First-principles data

crystal; space group; case; method; remark; result; expt.
F6PdZr; R-3, rhombohedral; under an applied pressure of 6 GPa; r2SCAN; doubtful: two programs disagree under PBEsol; lattice constant c 14.69 Å; -
NaZn4As3; R-3m; -1.6% uniaxial strain along [11-20]; HSE06; -; "lattice constant c 33.07 Å; density 5.179 g/cm³; avg. NN distance rNN 2.546 Å; minimum first-shell distance around Zn 2.438 Å; longest Zn bond length in the first coordination shell 2.637 Å; mean transverse strain ε_trans 0.407 %"; unstrained NaZn4As3 (R-3m): a = 4.169, c = 32.86 Å (200 K, diffraction)
Ag3Co4; R-3m, rhombohedral; -0.75% [11-20] uniaxial strain; r2SCAN; -; "lattice constant c 46.34 Å; density 9.716 g/cm³; avg. NN distance rNN 2.504 Å; minimum first-shell distance around Ag 2.659 Å; longest Ag bond length in the first coordination shell 2.973 Å; mean transverse strain ε_trans 0.247 %"; -
Mo3Ti; R-3m, rhombohedral; (11-20) in-plane biaxial strain of -3%; r2SCAN; -; "lattice constant c 2.707 Å; density 9.140 g/cm³; avg. NN distance rNN 2.629 Å; minimum first-shell distance around Mo 2.629 Å; longest Mo bond length in the first coordination shell 2.746 Å; lattice strain perpendicular to the (11-20) planes 3.431 %"; -
molybdenum sesquioxide; R-3c, rhombohedral; +2% [11-20] uniaxial strain; r2SCAN; -; "lattice constant c 16.73 Å; density 7.520 g/cm³; avg. NN distance rNN 2.052 Å; minimum first-shell distance around O 2.052 Å; longest O bond length in the first coordination shell 2.138 Å; mean transverse strain ε_trans -0.560 %"; -
chalcopyrite AGS; I-42d, tetragonal; (100) in-plane biaxial strain of +3.6%; r2SCAN; doubtful: two programs disagree under PBEsol; "lattice constant c 10.78 Å; minimum first-shell distance around S 2.299 Å"; unstrained AgGaS2 (I-42d): a = 5.74, c = 10.27 Å (experiment)
ordered InO3Br0.5Cl0.5; R3m, rhombohedral; -; HSE06; doubtful: two programs disagree under PBEsol; lattice constant c 18.08 Å; -
Ge2Ni2U; I4/mmm, tetragonal; (100) in-plane biaxial strain of +3%; PBEsol; -; "lattice constant c 9.879 Å; density 10.56 g/cm³; avg. NN distance rNN 2.488 Å; minimum first-shell distance around Ge 2.346 Å; longest Ge bond length in the first coordination shell 2.482 Å; lattice strain perpendicular to the (100) planes -3.557 %"; unstrained Ge2Ni2U (ThCr2Si2 type, I4/mmm): a = 4.095, c = 9.478 Å